DFT results

formula & symmetry & case & observed & functional & result \\
\hline
monoclinic Cr3Se4 & C2/m & +1% uniaxial strain along [010] & Cr3Se4 (C2/m): b = 3.607 Å (diffraction, on the paper's own axes); unstrained Cr3Se4 (monoclinic, NiAs-related, C2/m): density 5.818 g/cm³ (X-ray density, X-ray diffraction) & DFT (PBE) & lattice parameter along the a axis 13.29 Å; length of lattice vector b 3.710 Å; c-axis lattice parameter 6.415 Å; mass per unit volume 5.573 g/cm^3; average nearest-neighbor distance ⟨d_NN⟩ 2.549 Å; smallest first-neighbour distance of selenium 2.510 Å \\
nickel monoxide & F-43m, no. 216 & - & NiO (Fm-3m): ordered moment 1.81 μB (for Ni, neutron diffraction) & DFT (PBE) & density of states N(E) averaged over approximately E_F ± 0.2 eV 0.764 states/eV per atom; average Fermi velocity 2.206 10⁵ m/s; spin polarization near E_F -87.29 %; largest local magnetic moment (spin contribution) 1.550 Bohr magnetons \\